Q: What does GGA-PBE give for ordered Sn0.125Si0.375Ge0.5 (No. 38) (-3% biaxial strain in the (010) plane)?
A: The lattice parameter along the a axis is 3.942 Å, the lattice parameter b is 8.284 Å, the c is 11.17 Å, the mass density is 4.493 g/cm³, the mean nearest-neighbour distance is 2.421 Å and the shortest Ge–neighbor distance in the first coordination shell is 2.389 Å.

Q: What does GGA-PBEsol give for zinc selenide (No. 216) (on the lattice of ZnS) (remark: without LO-TO splitting)?
A: The highest-frequency Γ mode without LO–TO splitting is 267 cm^-1.
In experiments on unstrained ZnSe (zinc blende, F-43m), the highest zone-centre phonon is 205 cm⁻¹ (powder, 300 K, Raman scattering).

Task: estimate the GGA-PBEsol result for magnesium orthosilicate (No. 164) (remark: without LO-TO splitting).
Answer: highest-frequency Γ mode without LO–TO splitting 957 cm^-1
Measurements on Mg2SiO4 (Fd-3m) find a highest zone-centre phonon of 834 cm⁻¹ (Raman).

Task: estimate the GGA-PBEsol result for Li2CdSiSe4 (No. 82) (+2.4% biaxial strain in the (001) plane).
Answer: out-of-plane strain normal to (001) -3.349 %